{"compound": "Ir-Fe compound IrFe₈", "space_group": "I4/mmm, #139", "method": "r2SCAN", "remark": "doubtful: it relaxed to a cell whose proportions differ from the given one's by over 8%", "theoretical Eg [eV]": 0.00}
{"compound": "Ti-In compound Ti₅In₆", "space_group": "Immm, #71", "system": "(001) surface, 19.8-Å-thick slab", "method": "OFR2", "theoretical Eg [eV]": 0.00}
{"compound": "Mo-Ir-Al compound MoIr₃Al₂", "space_group": "P4/mmm, #123", "system": "(101) surface, 13.8-Å-thick slab", "method": "r2SCAN", "theoretical Eg [eV]": 0.00}
{"compound": "InPSZn(11-20) slab", "space_group": "R3m, #160", "system": "12.0-Å-thick slab", "method": "HSE06", "theoretical Eg [eV]": 2.31}
{"compound": "CrSe2", "space_group": "P-3m1", "method": "HSE06", "theoretical Eg [eV]": 0.00, "experiment": "CrSe2 (1H (trigonal prismatic) monolayer, P63/mmc): band gap 0.75 eV (monolayer, film, nanostructure, scanning tunneling spectroscopy)"}
{"compound": "ordered PbS₀.₂Te₀.₈(11-20) slab", "space_group": "R-3m, #166", "system": "6.7-Å-thick slab", "method": "r2SCAN", "theoretical Eg [eV]": 0.18}
{"compound": "pyrite-type ruthenium(IV) sulfide", "method": "PBEsol", "theoretical Eg [eV]": 0.49, "experiment": "band gap 1.3 eV (indirect)"}
{"compound": "As₂BiP₃Y₆", "space_group": "C2, #5", "method": "HSE06", "theoretical Eg [eV]": 0.00}
{"compound": "gold zinc germanide (AuZnGe)", "space_group": "F-43m, #216", "system": "(110) surface, 4.3-Å-thick slab", "method": "optB88-vdW", "theoretical Eg [eV]": 0.00}
{"compound": "zirconium copper silicide (ZrCuSi₂)", "space_group": "P4/nmm, #129", "system": "(100) surface, 7.4-Å-thick slab", "method": "rev-vdW-DF2", "theoretical Eg [eV]": 0.00}
{"compound": "Pd3Cu", "space_group": "Pm-3m", "system": "(111) surface, 11.0 Å film", "method": "HSE06", "theoretical Eg [eV]": 0.00}
{"compound": "cobalt nickel indium antimonide (CoNiInSb)", "space_group": "P2₁, #4", "system": "(100) surface, 9.7-Å-thick slab", "method": "WC", "theoretical Eg [eV]": 0.00}
{"compound": "ordered Ba₀.₅Sr₀.₅HBr₂", "space_group": "Pm, #6", "method": "DD-PBE0", "theoretical Eg [eV]": 7.09}
{"compound": "PS₂Sc₄Si", "system": "(100) thin film, thickness: approx. 10 Å", "method": "WC", "theoretical Eg [eV]": 0.00}
{"compound": "Pt3SeS5", "space_group": "Cm", "method": "rev-vdW-DF2", "theoretical Eg [eV]": 0.56}
{"compound": "barium gallium tin antimonide (BaGaSnSb₃)", "space_group": "P2₁/m, #11", "system": "(010) surface, 9.0-Å-thick slab", "method": "PBEsol", "remark": "doubtful: the gap is so narrow that the bands may be crossed or inverted", "theoretical Eg [eV]": 0.02}
{"compound": "vanadium tantalum niobium carbide (VTa₂NbC₄)", "space_group": "R3m, #160", "system": "(11-20) surface, 6.2-Å-thick slab", "method": "HISS", "theoretical Eg [eV]": 0.00}
{"compound": "NaP3O8", "space_group": "C2/m", "method": "DSH", "theoretical Eg [eV]": 9.38}
{"compound": "Mo-Ru compound MoRu₆", "system": "(001) thin film, roughly 12 Å in thickness, a {210} face of the cubic parent, outermost ruthenium substituted with nickel", "method": "HSE06", "theoretical Eg [eV]": 0.00}
{"compound": "ClMoO₅PRb", "space_group": "P4/nmm, #129", "method": "HSE06", "theoretical Eg [eV]": 2.51}
{"compound": "BRbS₃(001) slab", "space_group": "P2₁/c, #14", "system": "11.2-Å-thick slab", "method": "HSE06", "theoretical Eg [eV]": 3.25}
{"compound": "Ti2CoNiPt4Al4", "space_group": "Cm", "method": "HSEsol", "theoretical Eg [eV]": 0.00}
{"compound": "Ir-Ni-Sn compound IrNiSn₄", "space_group": "P4/mmm, #123", "system": "(101) surface, 7.2-Å-thick slab", "method": "PBEsol", "theoretical Eg [eV]": 0.00}
{"compound": "CuH (cuprous hydride)", "space_group": "P6₃mc, #186", "system": "(11-20) surface, 5.7-Å-thick slab", "method": "rSCAN", "theoretical Eg [eV]": 1.06}